Simulation summary

MgSc3Ag2 in P4/mmm
functional: HSE06
incompressibility: 66 GPa

Ni2ZrSi2 in I4/mmm, at 7.5 GPa
functional: PET-OMAD-S (machine-learned potential)
incompressibility: 200 GPa

Al2SSe2 in Cm
functional: PET-OMAD-S (machine-learned potential)
incompressibility: 30 GPa

MgSe in Cmc21
functional: PBEsol
incompressibility: 48 GPa
observed: MgSe (Fm-3m): bulk modulus = 62.8 GPa (powder, energy-dispersive X-ray diffraction under pressure)

CaScCu2Sn2 in P-3m1
functional: MACE-MPA-0 (machine-learned potential)
incompressibility: 57 GPa

CuZnAu2Sc2 in I4/mmm
functional: PBEsol
incompressibility: 122 GPa

CdMn2TiO6 in R3
functional: PBEsol
incompressibility: 176 GPa

PtZnScMg in P4mm
functional: PET-MAD-S 1.6 (machine-learned potential)
incompressibility: 78 GPa

SnCuNi in I4/mmm
functional: LDA
incompressibility: 154 GPa

ZnNiIrBa in R3m
functional: PBEsol
incompressibility: 79 GPa

Ga5InN5As in P3m1
functional: PET-OMat-S+D3(BJ) (machine-learned potential)
incompressibility: 130 GPa

HgIn2SeTe3 in P1
functional: PBEsol
incompressibility: 27 GPa

TiHf2S5Se in Cm
functional: PET-OMAD-S+D3(BJ) (machine-learned potential)
incompressibility: 49 GPa

SrHN in I4mm
functional: PET-OMAD-S+D3(BJ) (machine-learned potential)
incompressibility: 63 GPa

CoNiS2 in R-3m
functional: PBEsol
incompressibility: 118 GPa

MgSiO3 in R32
functional: PET-OMAD-S (machine-learned potential)
incompressibility: 209 GPa
observed: MgSiO3 (perovskite, Pnma): bulk modulus = 247 GPa (single crystal, K' assumed 4, DAC single-crystal XRD)

ZrPd5 in Cmmm
functional: MACE-MPA-0 (machine-learned potential)
incompressibility: 158 GPa

Ge8SiC in Imm2
functional: PET-OMAD-S (machine-learned potential)
incompressibility: 79 GPa

PbSn5C4Ge2 in P1
functional: PBEsol
incompressibility: 89 GPa

HgAg2GeTe4 in I-42m
functional: MACE-MPA-0 (machine-learned potential)
incompressibility: 34 GPa

A15 SnMo3 in Pm-3n
functional: r2SCAN
incompressibility: 231 GPa

NbSi4C5 in I-4m2
functional: PET-OMAD-S (machine-learned potential)
incompressibility: 206 GPa

BeMg3Se4 in P-43m
functional: PET-OMAD-S (machine-learned potential)
incompressibility: 52 GPa

Ta6C5 in C2/m
functional: PBEsol
incompressibility: 289 GPa